Q: What does DFT-PBEsol give for K2TaCl6 in Fm-3m?
A: The volume is 26.0 Å³ per atom.
In the lab, it shows a volume of 27.72 Å³/atom (293 K, diffraction).